Within DFT-PBEsol, a 2D sheet of tungsten disulfide (WS2) (in-plane uniaxial ε = -1.5%, ⊥ shortest lattice translation) is found to have a work function of 5.70 eV.
Within optB88-vdW, Sc2GaP3 in P-6m2 is found to have a volume of 19.0 Å³ per atom.
Within DFT (LDA), a sheet of MoSe2 (+1% biaxial strain in its plane) is found to have a lowest optical phonon at the zone centre (negative if imaginary) of 169.1 cm⁻¹.
Ti2ZrO6 in Immm was studied in DFT-r2SCAN, where its formation energy equals -3.28 eV per atom.
Within AM05, Cs3ScCl6 in Fm-3m is found to have a volume of 37.9 Å³ per atom. Measurements on it find a volume of 34.44 Å³/atom (293 K, diffraction).
rock-salt HgS in Fm-3m was studied in DFT-PBE, where its volume equals 21.7 Å³ per atom. Experiment gives HgS (F-43m) a volume of 25.05 Å³/atom (diffraction).
Within DFT-PBE, Ho6Ni6P17 in I-43m is found to have a volume of 16.8 Å³ per atom.
Within PBE0, 2H-chromium diselenide (+2% (0001) biaxial strain, out-of-plane dimension fixed) is found to have a calculated band gap of 1.58 eV. When CrSe2 (1H (trigonal prismatic) monolayer, P63/mmc) is measured, the band gap is 0.75 eV (monolayer, film, nanostructure, scanning tunneling spectroscopy).
Within DFT-PBEsol, GeSi3O8 in P321 ((0001) in-plane biaxial strain of +2%) is found to have a lattice constant a of 5.168 Å, a lattice constant c of 17.54 Å, a density of 2.332 g/cm³, a mean distance to the nearest neighbour of 1.636 Å, a shortest distance from O to its first shell of neighbours of 1.619 Å and a strain normal to the (0001) plane of -0.483 %.
Within DFT-PBEsol, TiGeO4 in Cmmm is found to have a lattice constant a of 6.403 Å, a lattice constant b of 6.429 Å, a lattice constant c of 2.894 Å, a density of 5.144 g/cm³, a mean distance to the nearest neighbour of 1.912 Å and a shortest distance from O to its first shell of neighbours of 1.898 Å.
Within GLLB-SC, Mg2Cd4S3Se3 in P3m1 (at 8 GPa) is found to have a mean electron effective mass of 0.20 electron masses.
Within DFT-r2SCAN, iron (Fe) in I4/mmm is found to have a volume of 11.4 Å³ per atom. Experiment gives Fe (Im-3m) a volume of 11.70 Å³/atom (8 K, diffraction).
Fe2PtCo in Pmmm was studied in MACE-MPA-0 (machine-learned potential), where its bulk modulus equals 191 GPa.
Within DFT-PBE, CoNi4Si10 in R-3m (-0.75% [0001] uniaxial strain) is found to have a density of states within about 0.4 eV of the Fermi level of 0.237 states/eV per atom, an energy relative to the unstrained cell of 0.539 meV/atom and a uniaxial stress, positive in tension of -1.768 GPa.
Within DFT-PBEsol, Zn5S2Se2Te in R3m is found to have a calculated band gap of 0.32 eV.
Within GLLB-SC, RbAlSiO4 in P63 (+3% uniaxial strain along [11-20], other dimensions held) is found to have a calculated smallest direct gap of 8.367 eV.
Within DFT-PBEsol, scandium aluminate (ScAlO3) in R3c (-3.6% [0001] uniaxial strain) is found to have a volume of 9.5 Å³ per atom. Measurements on unstrained ScAlO3 (Pnma) find a volume of 9.30 Å³/atom (293 K, diffraction).
Within DFT-PBEsol, AuCu9Sn2 in P3m1 (remark: doubtful) is found to have a density of states within about 0.4 eV of the Fermi level of 0.334 states/eV per atom.
GeSi5C6 in P3m1 (same cell size and shape as SnSi5C6) was studied in optB86b-vdW, where its mean electron effective mass equals 0.45 electron masses.
Within DFT-PBE, potassium tetraselenoantimonate (K3SbSe4) in R3c is found to have a lattice constant a of 11.78 Å, a lattice constant c of 13.65 Å, a density of 3.369 g/cm³ and a mean distance to the nearest neighbour of 2.824 Å. When K3SbSe4 (R3c) is measured, a = 11.375, c = 13.596 Å (diffraction).
TaNbN2 in P-6m2 was studied in PET-OMAD-S (machine-learned potential), where its formation energy equals -1.32 eV per atom.
B1 hafnium carbide was studied in WC, where its density of states within about 0.2 eV of the Fermi level equals 0.145 states/eV per atom.
Within HSE06@PBE, In3GaSe4 in P3m1 ((0001) in-plane biaxial strain of +1%) is found to have a calculated band gap of 0.77 eV.
KPb2PCl2 in P-6m2 (at a pressure of 6 GPa) was studied in PET-MAD-S 1.6 (machine-learned potential), where its volume equals 25.2 Å³ per atom.
Within MACE-MPA-0 (machine-learned potential), SnSiC2 in P3m1 (same cell size and shape as PbSiC2) is found to have a bulk modulus of 104 GPa.
YIn3N4 in R-3m was studied in DFT-PBE, where its density equals 7.542 g/cm³, its mean distance to the nearest neighbour equals 2.378 Å, its lattice constant a equals 3.389 Å, its lattice constant c equals 65.00 Å and its mean distance from the In site to its 6 nearest neighbours equals 2.377 Å.
Within DFT-PBEsol, Ta3NbO10 in Amm2 ((001) in-plane biaxial strain of -0.8%) is found to have a volume of 17.1 Å³ per atom.
Within DFT-PBEsol, silica (SiO2) in P6_222 is found to have a calculated smallest direct gap of 5.718 eV. In experiments on SiO2 (P42/mnm), the optical gap is 8.75 eV (single crystal, 290 K, optical absorption threshold).
Within DFT-r2SCAN, InGaN2 in P-4m2 (+4.5% [001] uniaxial strain) is found to have a calculated band gap of 0.49 eV. As measured, In0.5Ga0.5N (alloy, wurtzite, P63mc) has a band gap of 1.75 eV (film, 295 K, optical absorption).
Co9Ag in Amm2 was studied in DFT-PBE, where its volume equals 11.6 Å³ per atom.
Fe13Sn3 in Pm-3m was studied in DFT-PBE, where its net magnetic moment equals 1.78 μB per atom.
CoNiSi4 in P4/mmm (+1.5% uniaxial strain along [100]) was studied in GFN1-xTB (tight binding), where its energy relative to the unstrained cell equals 1.109 meV/atom and its uniaxial stress, positive in tension equals 1.722 GPa.